Task: estimate the SevenNet-l3i5 (machine-learned potential) result for Fe2Co3Pd3 [P-4m2] (remark: doubtful: it relaxed to a cell whose proportions differ from the given one's by over 8%).
Answer: volume 13.1 Å³/atom

Task: estimate the HSE06@PBE result for BAlAs2 [Pmn2_1].
Answer: calculated Eg (direct) 1.173 eV

Q: What does AM05 give for half-Heusler ZrPtGe [F-43m] (on the lattice of TiPtGe)?
A: The softest optical mode frequency at q = 0 (negative if unstable) is 211.6 cm-1.

In experiments on unstrained CdS (F-43m), the volume is 24.81 Å³/atom (diffraction).
Q: What does Stillinger-Weber (force field) give for CdS [P63mc] (+0.5% biaxial strain in the (10-10) plane)?
A: The volume is 25.0 Å³/atom.

Task: estimate the MACE-MPA-0 (machine-learned potential) result for Sr2ScNbO6 [Amm2].
Answer: softest optical mode frequency at q = 0 (negative if unstable) 53.13 cm-1

Q: What does SevenNet-l3i5 (machine-learned potential) give for HfNbZrTiO8 [I-4] (+3.6% biaxial strain in the (001) plane)?
A: The strain energy is 33.43 meV/atom and the average in-plane stress (σxx + σyy)/2 (tensile > 0) is 12.48 GPa.

Task: estimate the HSE06@PBE result for YGaN2 [R-3m].
Answer: calculated VBM–CBM gap 2.72 eV

Q: What does rigid-ion Morse (force field) give for MgNiFe4O8 [R3m] (-2.4% biaxial strain in the (0001) plane) (remark: not the ground state)?
A: The volume is 9.8 Å³/atom.